Calculated properties

compound & symmetry & system & measured & theory & theoretical E$_g$ [eV] \\
\hline
Zn$_2$Mg$_3$Ag & Amm2 & - & - & HSE06 & 0.0 \\
Al$_2$GaHf & P4/mmm & - & - & LDA & 0.0 \\
ZnHgSe$_2$ & P$\bar{4}$m2 & under an applied pressure of 6 GPa & - & HSE06 & 1.1 \\
Cd2ZnS3 & P3m1 & - & - & HSE06 & 2.3 \\
Al$_2$GaN$_3$ & Imm2 & ε$_{biax}$ = -1% in the (001) plane & Al2GaN3 (alloy, P63mc): band gap 4.87 eV (film, optical transmittance and reflectance) & WC & 3.2 \\
CdTe & - & - & band gap 1.44 eV (298 K) & LDA & 0.4 \\
Mg$_2$BaAs$_2$O$_8$ & R$\bar{3}$ & under an applied pressure of 1.5 GPa & - & DD-r2SCANH & 7.7 \\
NbVRu & Cm & - & - & HSE06 & 0.0 \\
AlAuRh$_2$ & P4/mmm & - & - & PBEsol & 0.0 \\
AlYN$_2$ & P3m1 & -3% axial strain in the [1$\bar{1}$00] direction & - & PBEsol & 1.7 \\
LaCsS$_2$ & R3m & - & - & HSE06 & 3.5 \\
Al$_6$GaN$_3$As$_4$ & R3m & using the GaAl$_6$N$_3$P$_4$ cell parameters & - & HISS & 0.0 \\